Computed values

Calculations on MoIr2Co [Ama2] (uniaxial strain ε = +3% along [100]) with DFT-PBEsol yield a volume per atom of 14 Å^3/atom.
With DFT-HSE06, we obtain for KRbSe2O8F2 [P1] a volume per atom of 18 Å^3/atom.
Calculations on Pb5HgSeTe5 [P3m1] with vdW-DF2 yield a calculated Eg (direct) of 0.962 eV.
With MACE-MPA-0 (machine-learned potential), we obtain for Cd2InSbO6 [R3] (uniaxial strain ε = +1.5% along [0001]) a volume per atom of 13 Å^3/atom.
With DFT-PBEsol, we obtain for ordered Ti1.5Hf1.5C2 [P3m1] (with the lattice vectors of Ti3V3C4) a density of states within about 0.2 eV of the Fermi energy of 0.228 states/eV per atom.
Calculations on BaVO3 [Pm-3m] (uniaxial strain ε = -3% along [111]) with DFT-PBEsol (remark: doubtful) yield a maximum spin magnetic moment on a single atom of 0.246 μB.
Calculations on CIN [Pmmn] (under 1.5 GPa pressure) with HSE06+BSE yield a binding energy of the first direct exciton of 1.127 eV, a photon energy of the first optically allowed exciton resonance of 3.914 eV and a refractive index at λ = 589 nm from the Bethe–Salpeter equation of 2.052.
Calculations on BaTiO3 [Amm2] with DFT-r2SCAN yield a volume per atom of 13 Å^3/atom. When BaTiO3 (Amm2) is measured, the volume is 12.87 Å³/atom (diffraction).
With LDA (VWN), we obtain for Fe2ZrSn2 [I4/mmm] a magnetic moment of 1.0 μB/atom.
With SCAN+rVV10, we obtain for Mg2Cd2S3Se [C2] (remark: doubtful: it includes the strain energy of another functional's geometry) an E_f of -1.2 eV per atom.
With DFT-HSE06, we obtain for IrCu4Al5 [C2/m] a calculated band gap of 0.0 eV.
Calculations on NbOBrI2 [C2/m] (under 2 GPa pressure) with r2SCAN+D3(BJ) yield a volume per atom of 27 Å^3/atom.